[PBE0] zinc-blende InSb (space group F-43m): lattice constant a = 6.538 Å; vs experiment: a = 6.479 Å (zincblende)
[HSE06] monoclinic Eu₂O₂(SO₄) (space group C2/c): energy of formation = -2.44 eV/atom
[MS2] rhombohedral Li₂BeF₄ (space group R3̄): volume = 10.7 Å³/atom; vs experiment: volume 10.82 Å³/atom (diffraction)
[PBE] monticellite (CaMgSiO₄): isotropic shear modulus = 53.8 GPa, isotropic Young's modulus = 137 GPa, isotropic Poisson's ratio = 0.270, elastic constant C11 = 143 GPa, elastic constant C12 = 70.3 GPa, elastic constant C13 = 54.2 GPa; vs experiment: shear modulus 55.2 GPa (monticellite (olivine), single crystal, 298 K, isotropic average)
[rVV10] hexagonal CeNi₂Al₃ (space group P6/mmm): volume = 16.5 Å³/atom
[SCAN] monoclinic HfB₂O₅ (space group P2₁/c): volume = 8.4 Å³/atom
[rVV10] orthorhombic Cr₇C₃ (space group Pnma): lattice constant a = 4.528 Å, lattice constant b = 6.942 Å, lattice constant c = 12.134 Å; vs experiment: a = 4.526, b = 7.01, c = 12.142 Å (diffraction, on the paper's own axes)
[revTPSS] L21 Ni₂NbAl: energy of formation = -0.43 eV/atom
[vdW-DF3-opt2] body-centered cubic V: longitudinal speed of sound = 5.96 km/s, transverse speed of sound = 2.11 km/s, Debye temperature = 288 K; vs experiment: longitudinal speed of sound 6 km/s (polycrystal, 293 K), transverse speed of sound 2.69 km/s, Debye temperature 380 K (bcc, calorimetric)
[TASK] LBO (LiB₃O₅), on the r2SCAN structure: calculated band gap = 8.79 eV; vs experiment: band gap 7.78 eV (298 K, direct)
[SCAN] rhombohedral AgTaO₃ (space group R3c): volume = 12.0 Å³/atom; vs experiment: volume 12.10 Å³/atom (diffraction)
[r2SCANh] double perovskite Ba₂MgWO₆ (space group Fm3̄m): highest phonon at Γ with LO-TO splitting = 827 cm⁻¹
[B3LYP] melilite-type Sr₂MgSi₂O₇: energy of formation = -3.27 eV/atom; vs experiment: formation enthalpy -921.74 kcal/mol (298 K)
[r2SCAN+D3] tetragonal LaCuOTe (space group P4/nmm): lattice constant a = 4.159 Å, lattice constant c = 9.273 Å; vs experiment: a = 4.181, c = 9.342 Å (Rietveld refinement of powder diffraction)
[r2SCAN, with HSE06's ε∞] orthorhombic GdAlO₃: static permittivity = 19.1; vs experiment: static permittivity 19.5 (orthorhombic, microwave frequencies)
[evGW0] orthorhombic CsYCdSe₃ (space group Cmcm), on the r2SCAN+rVV10 structure: calculated least direct gap = 3.90 eV; vs experiment: optical gap 2.54 eV (for light along the 11.1 Å axis, at an unstated temperature, by optical absorption, on a single crystal)
[BLYP] cubic HoRh (space group Pm3̄m): energy of formation = -0.99 eV/atom; vs experiment: formation enthalpy -174 kJ/mol (298 K, high temperature calorimetry)
[SCAN] trigonal SrBi₂O₆ (space group P3̄1m): lattice constant a = 5.569 Å, lattice constant c = 5.332 Å; vs experiment: a = 5.541, c = 5.34 Å (diffraction)
[LDA] hexagonal Ti₃AlC₂ (space group P6₃/mmc): elastic constant C33 = 321 GPa, elastic constant C44 = 130 GPa, elastic constant C66 = 152 GPa
[r2SCAN+rVV10, harmonic] α-MoO3 (space group Pnma): highest phonon at Γ with LO-TO splitting = 1061 cm⁻¹
[r²SCAN] cubic NaBrO₃ (space group P2₁3): bulk modulus = 34 GPa; vs experiment: bulk modulus 30.8 GPa (298 K, adiabatic)
[r2SCAN+rVV10, corrected for spin-orbit coupling] Sr2PbO4-type Cd₂SnO₄: energy of formation = -1.61 eV/atom
[LAK] A15 Nb₃Al: net moment = 0.29 μB/atom
[rev-vdW-DF2] tetragonal TlInSe₂: elastic constant C33 = 75.1 GPa, elastic constant C44 = 12.7 GPa, elastic constant C66 = 11.8 GPa; vs experiment: C33 83.54 GPa (single crystal, ultrasonic pulse-echo overlap), C44 11.88 GPa (single crystal, ultrasonic pulse-echo overlap), C66 11.24 GPa (single crystal, ultrasonic pulse-echo overlap)
[revPBE+D3] orthorhombic AlO(OH) (space group Pmn2₁): volume = 7.1 Å³/atom; vs experiment: volume 7.05 Å³/atom (diffraction)
[rVV10] CsCl-type CsAu (space group Pm-3m): energy of formation = -0.45 eV/atom
[r2SCAN+D3] Li₂WO₄-I: energy of formation = -2.42 eV/atom; vs experiment: formation enthalpy -1603 kJ/mol
[BLYP] spinel CdCr₂Se₄ (space group Fd3̄m): energy of formation = -0.59 eV/atom
[PBE] diamond-cubic Ge: TO phonon at Γ = 272 cm⁻¹, LO phonon at Γ = 272 cm⁻¹; vs experiment: zone-centre TO phonon 298 cm⁻¹ (diamond, 300 K, Raman), zone-centre LO phonon 38 meV (n-type and p-type, same value, electron tunneling spectroscopy)
[r²SCAN] orthorhombic perovskite NaMnF₃: spin moment of Mn = 4.21 μB
[LDA] monoclinic ErCl₃ (space group C2/m): lattice constant a = 6.657 Å, lattice constant b = 11.453 Å, lattice constant c = 6.152 Å, cell angle β = 110.92 degrees
[r²SCAN] tetragonal BaCuSeF (space group P4/nmm): calculated band gap = 1.73 eV; vs experiment: band gap 3.0 eV (P4/nmm, 298 K, bulk, undoped)